Ca2InTe5Y (P21, monoclinic)
functional: PET-OMAD-S (machine-learned potential)
lowest zone-center optical phonon frequency (negative if imaginary): 27.19 cm^-1

cubic O3SrTi, in the unit cell of SrNbO3
functional: WC
calculated lowest direct bandgap: 2.061 eV
measured: unstrained O3SrTi (perovskite, Pm-3m): smallest direct gap 3.75 eV (ellipsometry)

C2MnW (Amm2, orthorhombic)
functional: DFT (r2SCAN)
density of electronic states g(E) within roughly 0.2 eV on either side of the Fermi level: 0.402 states/eV per atom
mean Fermi velocity ⟨vF⟩: 4.139 10⁵ m/s

LiRh3Ni2O8 (Cm)
functional: DFT (r2SCAN)
max. atomic spin moment ms: 1.670 μB

AlGa3Li4O8 (P1, triclinic), (001)-plane biaxial strain: -2.4%
functional: DFT-PBEsol
ΔE vs. the undeformed cell: 6.406 meV/atom
average in-plane normal stress (+ tensile, − compressive): -3.662 GPa

Ba6SiN2Te (P-6m2)
functional: hybrid DFT (HSE06)
calculated E_gap: 0.67 eV

AgCrF3 (I4/mcm), spins alternating (101) planes
functional: DFT-PBEsol
mean atomic volume: 13.0 Å3/atom

Ga3PSb2 (Imm2, orthorhombic)
functional: DFT (LDA)
mean atomic volume: 25.2 Å3/atom

Hf2GeSiO8 (I-4), +3% biaxial strain in the (110) plane, other dimensions held
functional: DFT-PBE
average nearest-neighbor distance: 1.814 Å
minimum distance from Ge to its nearest neighbors: 1.808 Å
longest Ge bond length in the first coordination shell: 1.817 Å

Cl12GaK4Ta (R-3m, rhombohedral)
functional: DFT-PBEsol
ΔHf: -1.63 eV atom⁻¹

W2CrO9 (P4/mmm), on the lattice of W2MoO9
functional: DFT-PBEsol
total magnetic moment per atom: 0.03 μB per atom

WMo2S6, sheet, +2.4% biaxial strain in its plane
functional: SCAN
calculated E_gap: 1.43 eV